First-principles data

Crystal	Space group	System	Theory	Remark	Calculated band gap [eV]	experimental value
KLiO2	Cmme	-	HSE	-	5.40	-
KO2Pr	R-3m	-	HSE	4f levels left out	5.08	-
K2SiS3	C2/m	-	DD-r2SCANH	-	5.04	-
chalcopyrite copper thiogallate	I-42d	-	an optimally tuned hybrid with spin-orbit coupling	-	2.32	band gap = 2.5 eV (chalcopyrite, 298 K)
Cs3FO4W	I4/mcm	-	DD-r2SCANH with spin-orbit coupling	-	8.78	-
RbPbSnTe2Cl	Pmn21	-	HSE	-	1.17	-
chalcopyrite cadmium silicon diphosphide	-	-	HSE	-	1.98	band gap = 2.2 eV
BaSeO3	P21/m	-	r²SCAN	-	4.36	-
Au2Hf4NaOs3	P4/mmm	-	r²SCAN	-	0.00	-
CuK2Sb	Cmcm	-	HSE	-	1.76	-
ordered K0.5Na0.5ZnP	P-3m1	start: r²SCAN	GW (G0W0@r2SCAN)	-	2.18	-
Al4Ba5H6Si4	R-3m	-	r2SCAN+rVV10	-	0.32	-
SiC	Pnnm	-	HSE	-	3.23	SiC (8H, P63mc): band gap = 2.86 eV (indirect, exciton gap)
B19 PtV	Pmma	-	GGA-PBE	-	0.00	-
N6Nb3Y	Cm	-	r²SCAN	-	1.90	-
InOCl (indium oxide chloride)	Pmmn	-	HSE06+D3	-	4.08	-
Cu2Te	Fm-3m	-	HSE06+D3	-	0.99	Cu2Te (phase not stated): optical gap = 1.04 eV (optical)
K3MnO4	I-42m	-	r2SCAN+U	-	2.36	-
Be2SiO4 (beryllium orthosilicate)	I-42d	-	HSE	-	8.05	Be2SiO4 (R-3): band gap = 8.5 eV (single crystal, 300 K, estimate from VUV reflection and luminescence excitation spectra)
anti-CdCl2-type cesium monoxide	R-3m	-	an optimally tuned hybrid with spin-orbit coupling	-	2.63	band gap = 2.0 eV (approximate)
FLi13O16Ta4	I4/m	-	HSE	-	5.03	-
KTeF5 (potassium pentafluorotellurate(IV))	Pbcm	-	HSE	-	6.88	-
ordered Ga0.75Al0.25Se	P3m1	-	HSE	-	1.81	-
CRu3Th	Pm-3m	-	r²SCAN	-	0.00	-
B4Cl2O5	C2	-	HSE	-	7.03	-
BBaNaO3	C2/m	-	r²SCAN	-	4.47	-
BaCeN2	P6_3/mmc	-	HSE	-	1.49	-
LuOCl (lutetium oxide chloride)	P4/nmm	-	r2SCAN+rVV10	-	5.49	-
BaF5KMg	P4/nmm	-	r²SCAN	-	7.03	-
Li4TaO4F	C2/m	-	HSE	-	4.52	-
K2O2Pd	Immm	-	HSE	-	3.31	-
LiInO2	R-3m	-	HSE	-	3.98	LiInO2 (I41/amd): optical gap = 4.0 eV (from a Tauc plot, at an unstated temperature, by diffuse reflectance, on a powder)